First-principles data

Crystal; Symmetry; System; Method; Remark; Result; observed
RuMo3; P21/m, No. 11; -; GGA-PBEsol; -; density of states within about 0.2 eV of the Fermi level 0.911 states/eV per atom; -
B1 scandium antimonide; -; -; HSE06; -; "Poisson's ratio (Hill average) 0.253; longitudinal speed of sound in a polycrystal 4.854 km/s; transverse speed of sound in a polycrystal 2.793 km/s; elastic Debye temperature 314.8 K"; -
Hf3TaSiGe; Aem2; -; HSE03+SOC; -; calculated band gap 0.0 eV; -
PtAu5; P-62m, No. 189; -3% uniaxial strain along [1-100]; PET-MAD-S 1.6 (machine-learned potential); -; "energy relative to the unstrained cell 5.425 meV/atom; uniaxial stress, positive in tension -3.696 GPa"; -
BSb (boron antimonide); P42/mnm, No. 136; -; SOGGA11-X; -; calculated band gap 2.8 eV; -
Li3Ag2Cu; Amm2, No. 38; -2% biaxial strain in the (001) plane; GGA-PBEsol; -; volume 15 Å³ per atom; -
Ir2CdGa; Fm-3m, No. 225; -; LDA; -; bulk modulus 236 GPa; -
YbPd2; Fd-3m; -; GGA-PBEsol; -; calculated band gap 0.0 eV; -
YMn2PbSi; I4mm; -; rMS-RPBEl; not the ground state; net magnetic moment 0.9 μB per atom; -
gamma-pentaniobium trisilicide; -; -; mBEEF; -; volume 16 Å³ per atom; Nb5Si3 (I4/mcm): volume = 15.91 Å³/atom (diffraction)
ordered Sn0.5Si3.5C; Cm, No. 8; +1.6% biaxial strain in the (001) plane; HSE06; doubtful; calculated smallest direct gap 0.820 eV; -
Mo3IrPtAl3; P3, No. 143; P3 order with 58% unlike pairs; r²SCAN; -; formation energy -0.3 eV per atom; -
MgCdGe2As4; P1; -; r²SCAN; -; formation energy -0.3 eV per atom; -
C16H20S2; P-1, No. 2; at 4 GPa; HSE06+D3(BJ); -; calculated smallest direct gap 3.087 eV; -
Lu2PN2; I4/mmm; -; GGA-PBEsol; without LO-TO splitting; highest zone-center phonon frequency 520 cm⁻¹; -
NiWSb2; P63/mmc, No. 194; -; r2SCAN+rVV10; -; volume 19 Å³ per atom; -
CaRuPb2O6; R-3, No. 148; R-3 order with 57% unlike pairs; HSE06; doubtful: the run may have ended in a false, metastable or unconverged electronic or spin state; calculated band gap 0.0 eV; -
Mg2AgO6I; R3; R3 order with 25% unlike pairs; TASK; -; calculated band gap 1.5 eV; -
C2Br6Zn; P21/c; at 2 GPa; optPBE-vdW; -; hole mass (harmonic mean over directions) 1.074 m_e; -
K5Co2S4Br; I4mm; -; PET-OMat-S (machine-learned potential); -; lowest optical phonon at the zone centre (negative if imaginary) 69.06 cm⁻¹; -
Zr3Bi2P; Cmcm, No. 63; -; r²SCAN; -; volume 23 Å³ per atom; -
ScTiZr6; P-6m2, No. 187; -; PBEsol+DMFT; -; "largest lasting moment of a d shell in the paramagnet 0.168 μB; largest instantaneous moment of a d shell 1.635 μB; mass enhancement of the quasiparticles 1.045"; -
VPtSe2Te2; -; freestanding sheet, on the lattice of TaPtSe2Te2; optB86b-vdW; -; net magnetic moment 0.2 μB per atom; -
InGa3N4; R3m; +1.5% shear strain between [0001] and [1-100]; r²SCAN; -; "hole mass (harmonic mean over directions) 0.398 m_e; energy relative to the unstrained cell 0.657 meV/atom; shear stress 1.109 GPa"; -